Simulation summary

Calculations on Sr3Ga2P4 (strontium gallium phosphide) in C2/c, #15 with r2SCAN yield a V/N of 24.9 Å³/atom.
Calculations on intermetallic NaLi2LaBi2 in P-3m1, #164 with r2SCAN+rVV10 yield a V/N of 25.6 Å³/atom.
With r2SCAN, we obtain for InZr4N3 in P63/mmc a V/N of 14.7 Å³/atom.
With HSE06+D3, we obtain for orthorhombic ZnSnN2 in Pna21, #33 a V/N of 13.1 Å³/atom.
Calculations on intermetallic Ti5Sn4 in P63/mcm, #193 with r2SCAN yield a V/N of 19.0 Å³/atom.
With r2SCAN, we obtain for Pt2HgPo3 in P-3m1, #164 a V/N of 27.3 Å³/atom.
Calculations on perovskite CaZrS3 in Pnma with r2SCAN yield a V/N of 22.3 Å³/atom.
With r2SCAN, we obtain for intermetallic Fe8Ga in I4/mmm, #139 a V/N of 11.9 Å³/atom.
With r2SCAN, we obtain for KTl(CN)4 in I41/a, #88 a V/N of 20.7 Å³/atom. In the lab, KTl(CN)4 (I41/a) shows a volume of 21.34 Å³/atom (295 K, diffraction).
With r2SCAN, we obtain for CoNi47Ge16 (cobalt nickel germanide) in I4/mmm, #139 a V/N of 11.0 Å³/atom.
Calculations on Pr(OH)3 in P63/m, #176 with r2SCAN yield a V/N of 9.8 Å³/atom.
Calculations on RbCu5S3 (rubidium copper sulfide) in Pmma, #51 with r2SCAN+rVV10 yield a V/N of 17.5 Å³/atom.
Calculations on ordered Cs0.5Na0.5Au in Pnma, #62 with r2SCAN yield a V/N of 32.2 Å³/atom.
Calculations on Ca2Rh5B4 (calcium rhodium boride) in Fmmm, #69 with r2SCAN yield a V/N of 13.6 Å³/atom. As measured, it has a volume of 13.54 Å³/atom (diffraction).
Calculations on K2Sc2Bi2S (potassium scandium bismuth sulfide) in I4/mmm, #139 with r2SCAN+rVV10 yield a V/N of 30.9 Å³/atom.
With r2SCAN, we obtain for Ti15NbN16 (titanium niobium nitride) in Im-3m, #229 a V/N of 9.6 Å³/atom.
With HSE06, we obtain for LaLuO3 in Pnma a V/N of 14.7 Å³/atom.
With r2SCAN, we obtain for Ca3SbN in Pm-3m, #221 a V/N of 22.7 Å³/atom. When it is measured, the volume is 22.87 Å³/atom (diffraction).
Calculations on RbAg6Te2 (rubidium silver telluride) in P4/mmm, #123 with r2SCAN+rVV10 yield a V/N of 24.3 Å³/atom.
Calculations on Hf3GeO8 in I-42m, #121 with r2SCAN yield a V/N of 10.8 Å³/atom.
With r2SCAN, we obtain for CsIn3O5 in Pnma a V/N of 15.7 Å³/atom.
Calculations on intermetallic LiPd4Au4 in I4/mmm, #139 with r2SCAN yield a V/N of 15.8 Å³/atom.
Calculations on intermetallic La2Ni2Bi in Cmmm, #65 with r2SCAN yield a V/N of 23.9 Å³/atom.
With PBEsol, we obtain for Hf27Zr26MoN54 in P-1 a V/N of 11.6 Å³/atom.